DFT results

We ran hybrid DFT (HSE06) on RbRh5S8 (#12) and found that its computed band gap is 1.43 eV.

When KNdW2O8 (#12) is calculated with hybrid DFT (HSE06) (remark: 4f levels left out), the computed band gap is 5.18 eV.

When Tl2CeYS4 (#10) is calculated with hybrid DFT (HSE06), the computed band gap is 2.24 eV.

We ran hybrid DFT (HSE06) on AlBr3 (#12) and found that its computed band gap is 4.77 eV.

When Sn2P2S6 (Pc) is calculated with GW (G₀W₀@r2SCAN), the computed band gap is 3.26 eV.

We ran DFT (r2SCAN) on ThTiPt4Al2 (#166) and found that its computed band gap is 0.00 eV.

When SrZnPBr (#166) is calculated with hybrid DFT (HSE06), the computed band gap is 1.83 eV.

We ran hybrid DFT (HSE06) on Nb3Te2Se4 (#156) and found that its computed band gap is 0.00 eV.

We ran hybrid DFT (HSE06) on CsEuSiS4 (#19) and found that its computed band gap is 1.10 eV.

We ran hybrid DFT (HSE06) on C18H20CuN4O6 (#2) and found that its computed band gap is 3.80 eV.

We ran hybrid DFT (HSE06) on FeV2O6 (C2/m) and found that its computed band gap is 1.99 eV.

When Ba2YCu2F11 (#145) is calculated with hybrid DFT (HSE06), the computed band gap is 4.91 eV.

We ran hybrid DFT (HSE06) on MnTeS (#10) and found that its computed band gap is 0.00 eV.

We ran hybrid DFT (HSE06) on Ba2CaCrO6 (#225) and found that its computed band gap is 1.65 eV.

We ran hybrid DFT (HSE06) on C16H17ClO6 (#5) and found that its computed band gap is 4.89 eV.

When rhombohedral LaGaO3 is calculated with hybrid DFT (HSE06), the computed band gap is 5.47 eV. As measured, LaGaO3 (Pnma) has a band gap of 4.4 eV.

We ran hybrid DFT (HSE06) on Sr2YHfO6 (#14) and found that its computed band gap is 0.00 eV.

When Pb2BiVO6 (#14) is calculated with r2SCAN+rVV10, the computed band gap is 2.93 eV.

We ran hybrid DFT (HSE06) on (H3O)NO3 (Pna21) and found that its computed band gap is 5.91 eV.

We ran GW (G₀W₀@r2SCAN) on Ba2ZnMoO6 (Fm-3m) and found that its computed band gap is 3.83 eV.

We ran r2SCAN+rVV10 on KEuHgSe3 (#63) and found that its computed band gap is 0.00 eV.

We ran hybrid DFT (HSE06) on Y2CBr2 (#164) and found that its computed band gap is 1.54 eV.

When NbW4Mo5 (#123) is calculated with DFT (r2SCAN), the computed band gap is 0.00 eV.

We ran hybrid DFT (HSE06) on Na3In(PO4)2 (#12) and found that its computed band gap is 5.37 eV.

We ran DFT (r2SCAN) on La3Ge (Pnma) and found that its computed band gap is 0.00 eV.

We ran hybrid DFT (HSE06) on K2AgYBr6 (#14) and found that its computed band gap is 4.55 eV.

When GaPaS4 (#141) is calculated with hybrid DFT (HSE06), the computed band gap is 1.80 eV.

When Li2Zr2Ir2SnGe (#115) is calculated with hybrid DFT (HSE06), the computed band gap is 2.06 eV.

When C11H18O3S2 (#5) is calculated with hybrid DFT (HSE06), the computed band gap is 4.20 eV.

We ran r2SCAN+U on Ba6La2Fe4O15 (#9) and found that its computed band gap is 2.80 eV.

When CuCo5O8 (R-3m) is calculated with hybrid DFT (HSE06), the computed band gap is 1.93 eV.

When KNa2NpO5 (Immm) is calculated with hybrid DFT (HSE06), the computed band gap is 3.18 eV.